Calculated properties

According to r2SCAN+rVV10, C2N2S3 [#62] has a calculated E_g^dir of 2.79 eV. At the HSE level, ZnMgO2 [#156] shows a calculated E_g^dir of 3.54 eV. Experiment gives ZnMgO2 (alloy, P63mc) a band gap of 4.5 eV (film). At the r²SCAN level, ilmenite zinc metastannate shows a calculated E_g^dir of 2.27 eV. In the lab, it shows a band gap of 3.7 eV (powder, optical absorption). At the HSE level, K3Na(SO4)2 [P-3m1] shows a calculated E_g^dir of 7.57 eV. According to HSE, InCaO2Cl [#12] has a calculated E_g^dir of 4.63 eV and a calculated E_g^SOC of 4.35 eV. According to HSE, CrCl2F [C2/m] has a calculated E_g^dir of 4.05 eV. According to HSE, Al4C2SeS [#160] has a calculated E_g^dir of 3.96 eV. According to HSE, CaLi2O2 [#164] has a calculated E_g^dir of 6.71 eV. According to HSE, Cr2CdSe3S [#44] has a calculated E_g^dir of 1.69 eV. According to HSE, BaZnBO3F [#174] has a calculated E_g^dir of 6.10 eV. At the HSE level, Cr2CdTe4 [#227] shows a calculated E_g^dir of 0.82 eV. According to HSE06+D3, C7H4OClF [#14] has a calculated E_g^dir of 4.35 eV, a density ρ of 1.58 g/cc and a ΔE vs. competing phases of 281 meV/atom. At the HSE level, SiAs4S8 [#216] shows a calculated E_g^dir of 2.37 eV. At the HSE level, 1:2 ordered perovskite barium calcium tantalate shows a calculated E_g^dir of 5.02 eV and a calculated E_g^SOC of 4.78 eV. At the HSE level, ScNaSe2 [#166] shows a calculated E_g^dir of 3.05 eV. According to HSE, double perovskite Ba2NaIO6 has a calculated E_g^dir of 4.39 eV. According to HSE, SnTiF6 [#225] has a calculated E_g^dir of 3.92 eV. At the r2SCAN+U level, MnF4 [I41/a] shows a calculated E_g^dir of 2.64 eV. According to HSE, CaGeN2 [#122] has a calculated E_g^dir of 4.00 eV and a calculated E_g^SOC of 4.00 eV. According to HSE, InCs6As3 [#11] has a calculated E_g^dir of 1.42 eV. According to HSE, KLiF2 [C2/c] has a calculated E_g^dir of 8.68 eV. According to HSE, KGe3As3 [#62] has a calculated E_g^dir of 1.30 eV. At the HSE level, NaGe3P3 [Pmc21] shows a calculated E_g^dir of 2.07 eV and a calculated E_g^SOC of 1.80 eV. In experiments on NaGe3P3 (Pmc21), the band gap is 2.06 eV (powder, diffuse reflectance). At the HSE level, orthorhombic CaHfO3 [Pnma] shows a calculated E_g^dir of 6.15 eV and a calculated E_g^SOC of 6.09 eV. At the HSE level, TlCu(CO3)(OH) [#176] shows a calculated E_g^dir of 4.28 eV. At the r2SCANh level, Ti2Ca3O7 [#36] shows a calculated E_g^dir of 3.81 eV, a density ρ of 3.84 g/cc and a ΔE vs. competing phases of 10 meV/atom. When it is measured, the band gap is 3.94 eV (single crystal, 300 K, optical absorption) and the density is 3.75 g/cm³ (annealed at 1200 C). At the HSE level, Cu2AlBSe4 [I-4] shows a calculated E_g^dir of 2.64 eV. At the r2SCANh level, Fe2Ba3O6 [#139] shows a calculated E_g^dir of 2.96 eV, a density ρ of 6.04 g/cc and a ΔE vs. competing phases of -18 meV/atom. At the HSE level, Ga3K2 [#139] shows a calculated E_g^dir of 0.87 eV and a calculated E_g^SOC of 0.71 eV. According to HSE, MgBe2Se3 [Cmc21] has a calculated E_g^dir of 4.43 eV. According to HSE, V2Lu2O7 [#12] has a calculated E_g^dir of 1.43 eV, a density ρ of 6.15 g/cc and a ΔE vs. competing phases of 77 meV/atom. According to HSE, AlIn3F6 [#71] has a calculated E_g^dir of 3.95 eV.